First-principles data

| crystal | space group | case | functional | remark | result | measured |
|---|---|---|---|---|---|---|
| V2TiN | P4/nmm | - | Meep, on r2SCAN | - | wire-grid polarisation extinction ratio for 248 nm light 27.1 dB; WGP transmittance at 248 nm 49 % | - |
| HgAg2GeTe4 | I-4 | - | r2SCAN+rVV10 | - | D_calc 6.55 g/cm3; energy above the convex hull of competing phases 7 meV per atom; crystal binding energy relative to isolated atoms 2.73 eV/atom | - |
| RhBiTe | P213 | - | r²SCAN | - | average volume per atom 23.6 Å3/atom | - |
| CoZrGe | Pnma | - | r²SCAN | - | D_calc 7.90 g/cm3; energy above the convex hull of competing phases -53 meV per atom; crystal binding energy relative to isolated atoms 5.45 eV/atom; Fermi-level density of states 0.64 per eV per atom | - |
| CrSiSe3 | R-3 | - | r2SCAN+rVV10 | - | calculated band gap 1.56 eV | - |
| orthorhombic Fe3B | Pnma | - | r²SCAN | - | site magnetic moment (max.) 2.67 μ_B; spontaneous magnetization 2.10 T; magnitude of the spin polarization at the Fermi level 22 %; energy by which FM order is favored over the best competing order 220 meV per magnetic atom | Fe3B (tetragonal, I-4): saturation magnetisation 1.62 T (298 K) |
| Zn5OSe4 | I-4m2 | temperature: 300, mass of: O, mass: 79.0 | Boltzmann equation in r2SCAN, with O's mass set to 79 | - | relative coherence contribution to the lattice thermal conductivity at 300 K (BTE, r2SCAN, one element's mass changed) 6.43 %; Γ_4ph/Γ_total of heat-carrying phonons at 300 K (r2SCAN, BTE, mass of one element changed) 13.0 %; mean free path Λ50 at which the normalized cumulative κ_lat reaches 0.5 (r²SCAN BTE, one element's mass modified, T = 300 K) 46.8 nm; κL along a at 300 K (BTE, r2SCAN, one element's mass modified) 4.95 W/(m K); phonon thermal conductivity along the b axis at T = 300 K from r²SCAN Boltzmann transport calculations with the mass of one atomic species modified 4.95 W/(m K); phonon thermal conductivity in the c direction at 300 K from the BTE with r2SCAN force constants and one element assigned a different mass 3.70 W/(m K) | - |
| CoFe7 | Im-3m | - | r2SCAN+rVV10 | - | average volume per atom 11.5 Å3/atom | - |
| GaZnAsS | R3m | - | Meep, on r2SCAN with the gap of HSE06 | - | wire-grid polarisation extinction ratio for 365 nm light 8.1 dB; WGP transmittance at 365 nm 84 % | - |
| SnTi3Ca4Si4O20 | P-1 | - | HSE06 | - | calculated band gap 4.95 eV | - |
| Mn2VGa | Fm-3m | - | r²SCAN | - | D_calc 6.91 g/cm3; energy above the convex hull of competing phases -42 meV per atom; crystal binding energy relative to isolated atoms 3.80 eV/atom; Fermi-level density of states 0.49 per eV per atom | - |
| scheelite-type NdAsO4 | - | - | r²SCAN | - | D_calc 6.16 g/cm3; energy above the convex hull of competing phases -186 meV per atom | - |
| (100)-oriented antiperovskite Mg3SbN surface | - | - | r2SCAN+rVV10 | may be polar | surface energy γ 1.31 J/m² | - |
| MnCoGe | P63mc | - | r²SCAN | - | D_calc 8.05 g/cm3; energy above the convex hull of competing phases 66 meV per atom; crystal binding energy relative to isolated atoms 4.12 eV/atom; Fermi-level density of states 0.35 per eV per atom | - |
| MoCa3O6 | R-3 | - | r²SCAN | without LO-TO splitting | highest optical phonon frequency at Γ 778 cm^-1 | - |
| SnHgSr | P63mc | - | r²SCAN | - | middle principal plasma frequency normalised by the highest 1; fraction of incident solar radiation absorbed by a flat surface 42 %; T_vis (daylight, 10 nm thick film) 14 %; plasmonic quality factor −ε1/ε2 at 250 nm 0.649; R at 250 nm 49 %; ΔR between polarizations at 250 nm 33 points | - |
| RuTaO4 | C2/m | - | r²SCAN | - | calculated band gap 0.00 eV | - |
| Sc3BO6 | Cmc21 | - | r²SCAN | - | average volume per atom 10.1 Å3/atom | - |
| Ta2TeSe2 | P21/m | - | r2SCAN+rVV10 | - | ΔEf -0.73 eV/atom | - |
| Zn2HgMgTe4 | I-42m | - | TASK | - | calculated Eg^dir − Eg (TASK) 0.00 eV | - |
| (110)-oriented SnIn5As3Te surface | P1 | - | r2SCAN+rVV10 | - | surface energy γ 0.71 J/m² | - |
| (112)-oriented Sc2YTe surface | Cmcm | - | r2SCAN+rVV10 | - | work function Φ 3.35 eV | - |
| Sr2CdAs2 | Cmc21 | - | r²SCAN | - | D_calc 5.02 g/cm3; energy above the convex hull of competing phases -77 meV per atom; crystal binding energy relative to isolated atoms 3.23 eV/atom | - |
| SrZrO3 | Pnma | - | r2SCANh, of the electrons alone, at long wavelengths | - | Δn 0.008; refractive index n 2.012 | - |
| orthorhombic Ca2Si | - | - | r2SCAN with independent particles and HSE06's gap, at long wavelengths | - | independent-particle birefringence Δn in the long-wavelength limit 0.106; independent-particle refractive index in the long-wavelength limit 3.58 | Ca2Si (Pnma): refractive index 3.53 (film, transmission and reflection spectra) |
| Sn2K2S3 | I213 | - | G₀W₀@r2SCAN | - | G₀W₀ onset energy for fast impact ionization by hot electrons 5.04 eV; calculated G0W0 band gap used for the impact ionization rates 2.04 eV; fast impact ionisation onset E_onset for holes (G₀W₀) 4.8 eV; G0W0 quasiparticle lifetime of electrons 15 eV above the conduction band minimum 0.51 fs | - |
| VSb3O7 | P-1 | - | r²SCAN | - | electronic part of the relative permittivity at the r²SCAN level 4.80 | - |
| NaCl-type KBr | - | - | DD-RSH-CAM with spin-orbit coupling | - | calculated DD-RSH-CAM minimum direct gap minus fundamental gap 0.00 eV | - |
| Tc2Si | I4/mmm | - | r²SCAN | - | bulk modulus 298 GPa | - |
| G-phase Ni16Mg6Ge7 | - | - | r2SCAN, for the best-conducting or the mean polarisation | above a zero of ε1 at 3.15 eV that is too damped to count | energy of the lowest-lying plasmon mode for the most conducting or the mean polarization 19.72 eV | - |
| TaLa4N5 | I4 | - | r²SCAN | - | ΔR between polarizations at 555 nm 3 points | - |
| Sn2Mg4Na | P42/mnm | - | r²SCAN | - | average volume per atom 25.9 Å3/atom | - |